- carobbiite (potassium fluoride): HSE06 hybrid DFT computed min. direct gap 8.39 eV; vs lab value: band gap 11.0 eV (rock-salt, approximate)
- B2 muriate of potash (space group Pm-3m, #221): DD-r²SCANH computed energy gap 8.7 eV; vs lab value: KCl (Fm-3m): optical gap 7.8 eV (lowest absorption peak)
- La2Rh2Pb (space group Cmmm), (010) surface: RPBE RPBE E_ads(N2, molecular) -0.09 eV
- TiCuSn (space group P63mc), (11-20) surface: r2SCAN meta-GGA vacuum work function 4.4 eV
- Sr2SiS4 (space group P21/m): HSE06 hybrid DFT computed energy gap 4.0 eV; vs lab value: band gap 4.35 eV (monoclinic P21/m, powder, diffuse reflectance)
- CdI2-type GeI2 (space group P-3m1): DD-r²SCANH with spin-orbit coupling offset of the lowest direct gap above the band gap computed with DD-r²SCANH 0.00 eV
- PPtRa(100) surface (space group P2_13, #198): r2SCAN meta-GGA E_surf 0.7 J m-2
- Co3Gd (space group C2/m, #12): r2SCAN meta-GGA average volume per atom 15 A^3/atom